Calculated properties

Mo3Ag (Pm-3m) was studied in DFT (r2SCAN) (remark: without LO-TO splitting), where its highest phonon wavenumber at q = 0 (without LO–TO splitting) equals 236 1/cm. Within DFT-PBEsol, GaInN2 (P3m1) (remark: without LO-TO splitting) is found to have a highest phonon wavenumber at q = 0 (without LO–TO splitting) of 679 1/cm. BeTe (F-43m) (P = 2 GPa) was studied in DFT (LDA) (remark: without LO-TO splitting), where its highest phonon wavenumber at q = 0 (without LO–TO splitting) equals 507 1/cm. As measured, BeTe (F-43m) has a highest zone-centre phonon of 461 cm⁻¹ (film, Raman scattering). rutile ZnF2 (P = 3 GPa) was studied in DFT-PBEsol (remark: without LO-TO splitting), where its highest phonon wavenumber at q = 0 (without LO–TO splitting) equals 530 1/cm. Experimentally, ZnF2 (rutile, P42/mnm) at ambient pressure has a highest zone-centre phonon of 522 cm⁻¹ (single crystal, B2g mode).